DFT results

Crystal	Space group	Case	Theory	Remark	Result	observed
InBiS2	R-3m	-	LDA (VWN)	-	N(E) within ~0.2 eV of EF 0.144 states/eV per atom	-
C14H8Se2	P2_1/c	+2% biaxial strain in the (100) plane	GW (G₀W₀@r2SCAN)	-	calculated direct band gap 4.263 eV	-
C18H10Cl2O2S2	P-1	-	rVV10	-	average volume per atom 10.9 Å3/atom	volume = 11.20 Å³/atom (130 K, diffraction)
GaAl5P5As	P3m1	-2.4% biaxial strain in the (0001) plane	PBEsol	-	electron band mass 0.32 mₑ	-
BaPtCdGa2	I-4m2	-2.25% uniaxial strain along [110], other dimensions held	r2SCAN-L	-	N(E) within ~0.2 eV of EF 0.647 states/eV per atom	-
CHP5O3	Cc	-	HSE06+D3	-	density 2.501 g/cm³; mean NN distance 1.531 Å; cell parameter a 8.223 Å; b 10.76 Å; lattice constant c 6.647 Å; angle between the a and c axes of the conventional cell 102.8 °	-
Sr4Hf3O10	I4/mmm	-	LDA	-	calculated direct band gap 3.762 eV	-
BaCaSnBiO6	F-43m	at 3 GPa	r2SCAN	-	N(E) within ~0.2 eV of EF 0.106 states/eV per atom	-
K2LiCrH6	P-3m1	-	mTASK	-	total magnetic moment per atom 0.30 Bohr magnetons per atom	-
C6H2B2Cl2Se4	P-1	-	PBEsol+D3(BJ)	doubtful	directional harmonic mean hole mass ⟨1/mh*⟩⁻¹ 3.157 mₑ	-
MoAg	Pmma	on the lattice of MoPt	LDA	-	N(E) within ~0.2 eV of EF 0.746 states/eV per atom; mean Fermi speed 4.331 10⁵ m/s	-
Au2C2N2TeSe	P3m1	-	r2SCAN	-	density 5.138 g/cm³; mean NN distance 1.665 Å; cell parameter a 4.534 Å; lattice constant c 23.69 Å; d_avg (Au site to first-shell neighbours) 2.388 Å	-
BAl6P6Sb	R3m	-	PET-OMAD-S (machine-learned potential)	-	bulk elastic modulus 81 GPa	-
RhCo3Ni2Ga6	I4/mmm	on the lattice of RhCo3Ni2Al6	PBEsol	-	N(E) within ~0.4 eV of EF 0.580 states/eV per atom; spin polarisation in the vicinity of the Fermi level -3.11 %	-
Y3MnAl3SiGe	P-6	spins alternating (10-11) planes	PBEsol	-	calculated E_gap 0.00 eV	-
CsBaP	F-43m	-	RS-DDH	-	strong-absorption edge at α = 10 × 10⁴ cm⁻¹ 2.171 eV; R(589 nm) 27.54 %; 589 nm refractive index 3.160; k (589 nm) 0.372; 193 nm refractive index 1.696; k (193 nm) 1.638	-